Computed values

Calculations on Pt4K2Se3S3 (space group Cm) with DFT (PBE) yield a mean K–neighbor distance (6 nearest neighbors) of 3.416 Å.
Calculations on Co2NiSi6 (space group P-3m1) with PET-OMat-S (machine-learned potential) yield a mean atomic volume of 12.9 A^3/atom.
With revPBE, we obtain for Ag2Au(0001) surface (space group P-3m1) (21.7 Å thick film) a computed bandgap energy of 0.00 eV.
Calculations on a neutral vacant In site in In4ZnCdO8 (space group F-43m) (calculated in a cell of 28 atoms) with hybrid DFT (HSE06) yield a computed largest spacing between adjacent energy levels near the Fermi level of 0.875 eV, a computed HOMO-LUMO energy gap ΔE_HL of 0.000 eV, a net magnetic moment of the simulation cell (spin only) of 3 Bohr magnetons and a largest single-site spin moment (m_max) of 0.501 Bohr magnetons.
Calculations on La at the Ce position in Mo2CeCSi2 (space group Cmmm) (at a (110) biaxial strain of +1% (ordered structure's axes), site fraction 1/4) with PET-OMat-S (machine-learned potential) yield a substitutional energy of 0.18 eV.
With MACE-MPA-0 (machine-learned potential), we obtain for Ge at the N position (site 2 of 6) in ScInN2 (space group Cm) (1 out of 18) a substitutional energy of 2.62 eV.
With PBE0, we obtain for ZnBaAsF (space group P4/nmm) a computed largest spacing between adjacent energy levels near the Fermi level of 1.713 eV and a computed HOMO-LUMO energy gap ΔE_HL of 1.713 eV.
With DFT (PBE), we obtain for a neutral vacant K site in perovskite potassium nickel trifluoride (calculated in a cell of 40 atoms) (remark: doubtful) a net magnetic moment of the simulation cell (spin only) of 0.003 Bohr magnetons and a largest single-site spin moment (m_max) of 1.625 Bohr magnetons.
Calculations on the (11-20) surface of SnGe2Se2Te (space group P3m1) (6.2 Å film) with PET-OMAD-S (machine-learned potential) yield a surface energy σ of 0.48 J m-2.
Calculations on a 2D slab of 1T-tin disulfide (4L) with PBE+D3(BJ) yield a computed lowest direct bandgap of 1.688 eV. Experiment gives bulk SnS2 (P-3m1) a smallest direct gap of 2.88 eV (optical measurement).
With DFT (LDA), we obtain for Ga5N2P2As(11-20) surface (space group R3m) (3.6 Å thick film) an electron affinity χ of 3.72 eV.
Calculations on V2CO(11-20) surface (space group R-3m) (7.3 Å thick film) with DFT (PBEsol) yield an electron work function of 4.02 eV.